Calculations on silver gallium selenide (space group P-4m2) with MS2 yield a calculated E_g (direct) of 0.231 eV. Experimentally, AgGaSe2 (chalcopyrite, I-42d) has a band gap of 1.8 eV (298 K, direct).

Calculations on arsenic oxychloride (space group P4/nmm) (on the lattice of SbOCl) with HSE06+D3 yield a mean distance to the closest neighbouring atom of 2.410 Å and an avg. NN distance at the As site (4 neighbors) of 2.134 Å.

Calculations on Mo2WB2 (space group P4/mbm) with PET-MAD-S 1.6 (machine-learned potential) yield an elastic modulus C44 of 163.2 GPa, a ν_VRH of 0.238, a longitudinal wave speed c_L in a polycrystal of 6.336 km/s, a polycrystalline transverse sound velocity of 3.716 km/s and a Θ_D (elastic) of 543.9 K.

With TPSS, we obtain for CsNaO (space group P4/nmm) a calculated bandgap energy of 1.30 eV.

With PET-OMat-S (machine-learned potential), we obtain for L12 Pd3Sn (space group Pm-3m) (+1.2% biaxial strain in the (001) plane) (remark: without LO-TO splitting) a highest phonon wavenumber at q = 0 (without LO–TO splitting) of 188 cm^-1.

Calculations on Ge2Sn2Si3C (space group Amm2) with PET-MAD-S 1.6 (machine-learned potential) yield a polycrystalline transverse sound velocity of 3.034 km/s and a Θ_D (elastic) of 361.6 K.

Calculations on KInCl3 (space group R3) (-0.5% biaxial strain in the (0001) plane) with r2SCAN (remark: without LO-TO splitting) yield a highest phonon wavenumber at q = 0 (without LO–TO splitting) of 260 cm^-1.

With r2SCAN, we obtain for VIrGa (space group I4mm) an enthalpy of formation of -0.45 eV per atom.

Calculations on Bi2Te3-type indium(III) telluride (space group R-3m) with r2SCAN yield a DOS within ~0.2 eV of E_F of 0.232 states/eV per atom.

Calculations on Ba3GeN (space group Pm-3m) with vdW-DF2 yield a K_0 of 32 GPa.

Calculations on niobium nitride (space group Cm) with MGGAC yield a DOS within ~0.2 eV of E_F of 0.301 states/eV per atom and an average v_F of 2.798 10⁵ m/s.

With r2SCAN, we obtain for Au5Ag (space group P-62m) (+1.5% shear strain between [0001] and [11-20]) a mean distance to the closest neighbouring atom of 2.896 Å, a distance from gold to the closest atom in its first coordination shell of 2.896 Å and a distance from gold to the furthest atom in its first coordination sphere of 2.957 Å.

With PBEsol+DMFT, we obtain for VPd (space group P4/mmm) a largest long-lived d-shell local moment in the paramagnetic state of 0.586 μ_B, a largest instantaneous d-shell magnetic moment of 2.076 μ_B and a quasiparticle mass renormalization of 1.525.

With PBEsol, we obtain for CsKGe2F6 (space group Pm) (remark: doubtful: two programs disagree under PBEsol) a hole conductivity effective mass (directional harmonic mean) of 1.434 mₑ.

With PBEsol, we obtain for LaCaSi4 (space group I-4m2) (on the lattice of SrCaSi4) a ρλ along the c-axis of 24.16 10⁻¹⁶ Ω m².

With r2SCAN, we obtain for Fe3RuAl8 (space group Immm) a mean atomic volume of 12.8 Å³/atom.

With TPSSh, we obtain for Sr4SeTe3 (space group Cmmm) a calculated E_g (direct) of 2.378 eV.

With r2SCAN, we obtain for Na2SnGeCl6 (space group R3) an elastic modulus C13 of 4.61 GPa, an elastic modulus C33 of 9.52 GPa, an elastic modulus C44 of 4.77 GPa, a ν_VRH of 0.292, a longitudinal wave speed c_L in a polycrystal of 2.257 km/s and a polycrystalline transverse sound velocity of 1.223 km/s.

With PBEsol, we obtain for Ba2MgB2O6 (space group C2/m) a mean atomic volume of 12.2 Å³/atom. In experiments on Ba2MgB2O6 (R-3m), the volume is 12.38 Å³/atom (diffraction).

With HSE12, we obtain for ScPtPd2 (space group P4/mmm) (at 10 GPa) (remark: without LO-TO splitting) a highest phonon wavenumber at q = 0 (without LO–TO splitting) of 236 cm^-1.

Calculations on MnIr2 (space group Cmmm) (+2.4% uniaxial strain along [010]) with PBEsol yield a DOS within ~0.2 eV of E_F of 0.977 states/eV per atom, a spin polarization around the Fermi energy of 27.65 %, a maximum atom-resolved spin moment of 2.496 μ_B and a total energy per atom referenced to zero strain of 5.711 meV/atom.

Calculations on Sc2SeP (space group P6_3/mmc) with r²SCAN+rVV10 yield a mean atomic volume of 19.6 Å³/atom.

With r2SCAN, we obtain for GeHfO4 (space group P21/c) an avg. NN distance at the Hf site (6 neighbors) of 2.076 Å.

With PBEsol, we obtain for Nb5MoCN5 (space group P3m1) (remark: without LO-TO splitting) a highest phonon wavenumber at q = 0 (without LO–TO splitting) of 688 cm^-1.

Calculations on HfRuFe4 (space group F-43m) with WC yield a DOS within ~0.2 eV of E_F of 0.890 states/eV per atom, a spin polarization around the Fermi energy of -21.63 % and a maximum atom-resolved spin moment of 2.389 μ_B.

Calculations on MgCd2SeSTe (space group Cm) (+3% biaxial strain in the (001) plane) with HSE06 yield a calculated bandgap energy of 1.94 eV.

Calculations on HfZrN2 (space group R-3m) with PBEsol yield an enthalpy of formation of -1.91 eV per atom.

With PET-OMat-S (machine-learned potential), we obtain for LuSc3In2N6 (space group P3m1) a mean atomic volume of 12.3 Å³/atom.

Calculations on CrAu2 (space group P6_3/mmc) with HSE06 (remark: not the ground state; without LO-TO splitting) yield a highest phonon wavenumber at q = 0 (without LO–TO splitting) of 215 cm^-1.

Calculations on Be4SO3 (space group Amm2) with HSE06 yield a mean atomic volume of 8.8 Å³/atom.

With evGW0@r²SCAN, we obtain for In3AlO6 (space group P-6m2) (+1.6% uniaxial strain along [11-20]) a calculated E_g (direct) of 3.283 eV.

With WC, we obtain for wurtzite cadmium selenide (space group P6_3mc) a calculated E_g (direct) of 0.458 eV. Experimentally, CdSe (P63mc) has a band gap of 1.73 eV (wurtzite).